Task: estimate the DFT-PBEsol result for cubic CuHf2Ru in #225.
Answer: cell volume per atom 16.6 A^3/atom

Q: What does r²SCAN+SOC give for rhombohedral C2TiW in #166?
A: The cell volume per atom is 10.2 A^3/atom.

Q: What does HISS give for monoclinic TaTiW2 in #12?
A: The cell volume per atom is 16.3 A^3/atom.

Task: estimate the rMS-RPBEl result for InB3P2As2 in P3m1.
Answer: cell volume per atom 16.5 A^3/atom

Q: What does DFT-r2SCAN give for CaLaRhCo in Amm2 (remark: doubtful: it relaxed to a cell whose proportions differ from the given one's by over 8%)?
A: The cell volume per atom is 23.9 A^3/atom.

Task: estimate the BEEF-vdW result for tetragonal Li2O in #136.
Answer: cell volume per atom 9.6 A^3/atom
In experiments on Li2O (Fm-3m), the volume is 8.26 Å³/atom (diffraction).

Q: What does optB88-vdW give for GaAuBi2 in R3m?
A: The cell volume per atom is 34.1 A^3/atom.

Q: What does TM give for cubic In4Mo in #229?
A: The cell volume per atom is 25.2 A^3/atom.